Computed values

When a Ba6Pt2Zn(0001) slab (P-31m, No. 162) is calculated with r2SCAN meta-GGA, the work function is 2.70 eV.
When Ag2InAlSe4 (I-4, No. 82) is calculated with r2SCAN meta-GGA, the density is 5.31 g/cm³, the energy above competing phases is 1 meV/atom and the cohesive energy is 3.37 eV/atom.
When an interstitial hydrogen atom in Ti4N5 (I4/m, No. 87) is calculated with r2SCAN meta-GGA, the binding energy of one added H atom is 0.60 eV, the volume that one added H atom takes up is 1.4 Å³ and the change of the cell's net moment with one H atom added is 0.00 μB.
We ran r²SCAN+rVV10 on LaIr2B2 (Fddd) and found that its volume is 15.2 Å³/atom.
We ran r²SCAN+rVV10 on In2Te3 (P-3m1, No. 164) and found that its shear modulus is 13 GPa and its Young's modulus is 35 GPa.
When Nb2W3Mo2 (R-3m, No. 166) is calculated with r2SCAN meta-GGA, the formation energy is -0.09 eV/atom.
When Au2CdBi (P-6m2, No. 187) is calculated with r2SCAN meta-GGA, the volume is 23.6 Å³/atom.
We ran r2SCAN meta-GGA on a TaMnPt2(112) slab (I4/mmm, No. 139) and found that its work function is 4.81 eV.
When C40 TaSi2 (P6422) is calculated with r2SCAN meta-GGA, the formation energy is -0.46 eV/atom. When it is measured, the formation enthalpy is -28.5 kcal/mol (hexagonal, 298 K).
When a Cd5SeS4(010) slab (Cmc2_1, No. 36) is calculated with r²SCAN+rVV10, the semilocal ionisation energy is 6.18 eV and the semilocal electron affinity is 4.73 eV.
When a hexagonal Pd2Ge(20-21) slab is calculated with DFT (PBEsol), the surface energy is 1.48 J/m2.
We ran QSGW on GeS (Cmcm, No. 63) and found that its calculated band gap is 1.20 eV. Experiment gives GeS (Pnma) a band gap of 1.59 eV (single crystal, room-temperature absorption).
We ran r2SCAN meta-GGA on a UCo2Si2(103) slab (I4/mmm, No. 139) (remark: on (103), next to Si and U) and found that its energy of H2's fragments side by side in r2SCAN is -0.76 eV.
We ran r2SCAN meta-GGA on TcAlGe (I4/mmm, No. 139) and found that its magnetic moment is 0.00 μB/atom.
When LiMgPd2Al2 (P-3m1, No. 164) is calculated with r2SCAN meta-GGA, the volume is 14.6 Å³/atom.
When Tl3BO3 (P6_3/m, No. 176) is calculated with r²SCAN+rVV10, the shear modulus is 14 GPa and the Young's modulus is 36 GPa.